Simulation summary

vacancy-ordered double perovskite cesium platinum iodide, (111)-plane biaxial strain: +1.5%; WC; computed direct band gap 0.608 eV; vs measured: unstrained Cs2PtI6 (Fm-3m): optical gap = 1.3 eV (powder, UV-vis-NIR with integrating sphere)
lead orthosilicate (#62), pressure: 2.5 GPa; AM05; computed direct band gap 3.175 eV
Li2MoTe4 (#121), pressure: 3 GPa; HSE06; computed direct band gap 0.935 eV
lanthanum fluoride (#194), +2% strain applied along the [0001] axis; QSGW; computed direct band gap 12.80 eV; median energy of optical transitions 18.42 eV; vs measured: unstrained LaF3 (P-3c1): band gap = 9.7 eV
ordered Cs0.25Rb0.25K0.5CaBi (#107), using the CsRbK2Ca4Sb4 cell parameters; SCAN0; computed direct band gap 2.474 eV
Ca4MgTe5 (#166), pressure: 3 GPa; r2SCAN; computed direct band gap 2.719 eV
CBr3F3Si (#12); SCAN+rVV10; computed direct band gap 5.212 eV
Be3ZnS2Te2 (#156); GW (G₀W₀@HSE06); computed direct band gap 2.188 eV